DFT results

compound; symmetry; case; functional; remark; result; experiment
tantalum oxide (Ta2O5); Cmmm, No. 65; (010) surface, slab thickness = 6.6 Å; r2SCAN meta-GGA; -; ionization potential 5.88 eV; -
HfSSe; P2/m, No. 10; -; SevenNet-l3i5+D3(BJ) (machine-learned potential); -; energy of mixing from HfS2 and HfSe2 in the P-3m1 structure 6.899 meV/atom; -
Ni2In3; P-3m1; (0001) surface, 5.4 Å film; r2SCAN+SOC; -; work function 4.42 eV; -
MnP-type PdSi; Pnma, No. 62; (001) surface, slab thickness = 9.3 Å; WC; -; work function 4.65 eV; -
platinum silicide (Pt2Si); P-62m, No. 189; -; DFT (PBEsol); -; volume 14.3 Å³ per atom; Pt2Si (I4/mmm): volume = 15.49 Å³/atom (diffraction)
YVO4; I41/amd; (110) surface, 10.1 Å film; WC; -; ionization potential 7.34 eV; -
indium sulfide (In2S3); R-3c, No. 167; (0001) surface, slab thickness = 5.9 Å; RPBE; -; ionization potential 5.80 eV; -
alpha-SeSn; -; ultrathin sheet, 4 ML; rev-vdW-DF2; -; ionization potential 4.56 eV; SeSn (orthorhombic (GeS-type, Pnma)): ionisation energy = 4.92 eV ((100) face, XPS secondary cut-off)
TaNbC; P3m1; V substituting for Nb, 16.7% V; DFT (PBEsol); -; "lattice constant a 3.085 Å; lattice constant c 4.905 Å; mean distance from the doped site to its 3 nearest neighbours 2.076 Å; change in volume per atom -1.752 %"; -
ordered Sn0.25Si0.75C; P-43m, No. 215; -; DFT (PBEsol); -; volume 11.7 Å³ per atom; -
tin platinum sulfide (SnPtS4); P2/m, No. 10; -; PET-OMat-S+D3(BJ) (machine-learned potential); without LO-TO splitting; highest zone-center phonon frequency 336 cm⁻¹; -
niobium molybdenum selenide (NbMo3Se8); Pmm2, No. 25; substitutional sulfur impurity at the selenium site (S_Se) (site 3 of 4), sublattice concentration 1/16; PBE+D3(BJ); doubtful; density of states within about 0.4 eV of the Fermi level 0.280 states/eV per atom; -
HfTiSi2; Pmc21; -; PET-MAD-S 1.6 (machine-learned potential); -; formation energy -0.80 eV per atom; -
rock-salt HfN; Fm-3m; (001) surface, 13.6 Å film; revPBE; -; work function 1.83 eV; HfN (Fm-3m): work function = 3.7 eV
lithium indium sulfide (LiInS2); -; (11-20) thin film, thickness: approx. 8 Å, indexing: ordered cell, substitution: Te for outermost S; DFT (PBEsol); -; electron affinity 3.94 eV; -
Li18Si3Ge5; P3m1; -; DFT (PBE); -; "density of states within about 0.4 eV of the Fermi level 0.203 states/eV per atom; energy of mixing from Li9Ge4 and Li9Si4 in the P63/mmc structure 3.312 meV/atom"; -